{"formula": "2H-GaCuO2(10-10) slab", "sg": "#194", "case": "thickness t = 13.1 Å", "experiment": "bulk GaCuO2 (Pna21): band gap = 1.47 eV (powder, diffuse reflectance absorption edge)", "xc": "HSE06+D3(BJ)", "calculated smallest direct gap [eV]": 2.466}
{"formula": "HfSnO4(100) slab", "sg": "#65", "case": "thickness t = 6.7 Å", "xc": "HSE06@PBE", "calculated smallest direct gap [eV]": 3.602}
{"formula": "alpha-cristobalite GeO2(001) slab", "case": "thickness t = 5.5 Å", "experiment": "bulk GeO2 (rutile, P42/mnm): band gap = 4.68 eV", "xc": "HSE06@PBE", "calculated smallest direct gap [eV]": 3.736}
{"formula": "rock-salt PbS", "experiment": "smallest direct gap = 0.41 eV (rocksalt, 300 K)", "xc": "HSE", "calculated smallest direct gap [eV]": 0.723}
{"formula": "CsTlClI(110) slab", "sg": "#99", "case": "thickness t = 7.0 Å", "xc": "HSE06@PBE", "calculated smallest direct gap [eV]": 4.029}
{"formula": "HfZrS4", "sg": "P21/m", "case": "(010) surface, 3.8 Å film", "xc": "HSE", "calculated smallest direct gap [eV]": 2.908}
{"formula": "SnGeTe2", "sg": "#12", "xc": "HSE", "calculated smallest direct gap [eV]": 0.305}
{"formula": "orthorhombic SnSe", "sg": "#62", "experiment": "smallest direct gap = 1.3 eV", "xc": "HSE06@PBE", "calculated smallest direct gap [eV]": 1.085}
{"formula": "cuprite Cu2O", "experiment": "band gap = 2.02 eV", "xc": "PW91", "calculated smallest direct gap [eV]": 0.466}
{"formula": "Hg4CdSeTe4(11-20) slab", "sg": "#160", "case": "thickness t = 6.8 Å", "xc": "r2SCAN+rVV10", "calculated smallest direct gap [eV]": 1.086}
{"formula": "MoSeTe", "sg": "Pnma", "xc": "rVV10", "calculated smallest direct gap [eV]": 0.939}
{"formula": "LiAsSe2", "sg": "C2/m", "experiment": "LiAsSe2 (Cc): band gap = 1.11 eV (powder)", "xc": "HSE06@PBE", "calculated smallest direct gap [eV]": 0.318}